Simulation summary

Compound; Space group; Functional; Theoretical max. energy gap near E_F [eV]; Theoretical energy of the lowest unoccupied state relative to the highest occupied state [eV]; lab value
ordered Hg0.25Zn0.75S0.75Se0.25; P3m1; HSE06@PBE; 1.898; 1.898; -
ordered W0.75Mo0.25S2; P-6m2; HSE06@PBE; 1.344; 1.344; W0.75Mo0.25S2 (alloy, P63/mmc): band gap 2.27 eV (1 layer, 300 K, scanning tunnelling spectroscopy)